Computed values

Compound  Space group  System  experimental value  Method  Result
La4BiO4I  C2/m  -  -  r2SCAN+rVV10  atomic volume 23 Å³/atom
monoclinic sodium zinc phosphate (NaZnPO$_4$)  C2  -  NaZnPO4 (P21/c): volume = 12.75 Å³/atom (diffraction)  r2SCAN  atomic volume 12 Å³/atom
monoclinic CaMnO$_2$  C2/c  -  -  a study of an altermagnet's splitting in HSE06 (with r2SCAN+U's k-mesh correction)  average altermagnetic splitting ⟨ΔE⟩ from HSE06 0.028 eV
tetragonal YOsC  P4$_2$/mmc  -  -  PBE  ΔH$_f$ -0.2 eV/atom
monoclinic PbTiSiO$_5$  C2/c  -  -  r2SCAN  net magnetization 0.0 Bohr magnetons per atom
tetragonal CsMnO$_2$  I$\bar{4}$2d  -  -  r2SCAN+U  ΔH$_f$ -1.8 eV/atom
tetragonal USbN  P4/nmm  -  -  r2SCAN+rVV10  atomic volume 21 Å³/atom
Na2CoO3  C2/m  -  -  r2SCAN+U  calculated density 4.21 g cm⁻³
cubic ScNi$_4$Au  F$\bar{4}$3m  -  -  r2SCAN  atomic volume 13 Å³/atom
monoclinic LuO(IO$_3$)  C2/m  -  -  HSE06  net magnetization 0.0 Bohr magnetons per atom
monoclinic zinc imide (ZnNH)  Cc  -  -  QSGW with the vertex  fundamental gap from vertex-corrected quasiparticle self-consistent GW 3.02 eV; E$_g$^dir (QSGW + vertex) 3.02 eV
tetragonal Ba2SmCu3O6  No. 123  -  -  r2SCAN  calculated density 6.61 g cm⁻³; decomposition energy ΔE$_d$ (compound minus competing phases) -22 meV/atom
orthorhombic Hf$_5$Ti$_5$Ni$_4$Os$_6$  Pmm2  -  -  r2SCAN  atomic volume 15 Å³/atom
monoclinic Cs$_2$P$_4$S$_{11}$  C2  -  -  r2SCAN  calculated density 2.59 g cm⁻³; decomposition energy ΔE$_d$ (compound minus competing phases) 9 meV/atom; cohesive energy (E$_{coh}$) 3.37 eV/atom
Sr6N3H2I  P-3m1  -  -  r2SCAN  net magnetization 0.0 Bohr magnetons per atom
hexagonal Nb$_2$BrCl  P$\bar{6}$  -  -  HSE06  calculated E$_{gap}$ 0.0 eV
orthorhombic La$_2$In$_3$Sn$_3$  Pmmm  -  -  r2SCAN  ΔH$_f$ -0.6 eV/atom
monoclinic K$_6$Si$_2$OS$_6$  P2$_1$/c  -  -  r2SCAN+rVV10  shear modulus 15 GPa; Young's modulus 38 GPa
rhombohedral Cs$_3$Mo$_2$Cl$_9$  R3m  -  Cs3Mo2Cl9 (P63/mmc): volume = 29.37 Å³/atom (diffraction)  r2SCAN+rVV10  atomic volume 28 Å³/atom
Mn4FeP3  P6322  no spin  -  PBE  calculated E$_{gap}$ 0.0 eV
tetragonal UBO$_4$  I4$_1$/amd  -  -  the learned potential PET-OMATPES, at its own relaxed structure and not DFT's  MLFF-relaxed volume 10.70 Å³/atom; formation energy after relaxation with a machine-learned potential only -3.067 eV/atom; ΔE$_{hull}$ from MLFF-only structural relaxation 55 meV/atom
NaZn2(BO3)Cl2  R32  -  -  r2SCAN+rVV10  calculated E$_{gap}$ 4.0 eV
Yb4Mg3Al  Im-3m  -  -  r2SCAN  calculated density 6.09 g cm⁻³; decomposition energy ΔE$_d$ (compound minus competing phases) 14 meV/atom; cohesive energy (E$_{coh}$) 2.27 eV/atom; density of states at the Fermi energy 1.39 per eV per atom
CsMn2Sb2  P-3m1  -  -  r2SCAN  calculated density 4.98 g cm⁻³; decomposition energy ΔE$_d$ (compound minus competing phases) 56 meV/atom; cohesive energy (E$_{coh}$) 2.80 eV/atom; density of states at the Fermi energy 0.31 per eV per atom
monoclinic BaPbFe$_2$O$_5$  C2  -  -  r2SCAN  calculated density 5.97 g cm⁻³; cohesive energy (E$_{coh}$) 5.03 eV/atom
trigonal Sc$_2$CBr$_2$  P$\bar{3}$m1  -  -  diffusion Monte Carlo on cohesion (with LDA's fixed nodes)  E$_{coh}$ (DMC) 5.16 eV/atom
Cs2ZnSiO4  Cmc21  -  -  r2SCAN  calculated density 4.75 g cm⁻³; decomposition energy ΔE$_d$ (compound minus competing phases) -24 meV/atom; cohesive energy (E$_{coh}$) 4.66 eV/atom
monoclinic zinc disulfate (ZnS$_2$O$_7$)  C2  -  -  DD-r2SCANH with spin-orbit coupling  DD-r²SCANH direct–fundamental gap difference E$_g$,dir − E$_g$ 0.19 eV
LiZnSb  F-43m  -  -  the RPA on the volume (on PBEsol's orbitals)  V$_0$ (RPA) 21.21 Å³/atom
tetragonal Na$_4$PbS$_4$  P$\bar{4}$2$_1$c  -  -  r2SCAN  calculated smallest direct gap 1.77 eV
tetragonal Ta$_2$Au  I4/mmm  -  -  PBE  ΔH$_f$ 0.1 eV/atom
tetragonal LiTl$_2$AlF$_6$  P4/mmm  -  -  HSE06  calculated E$_{gap}$ 5.0 eV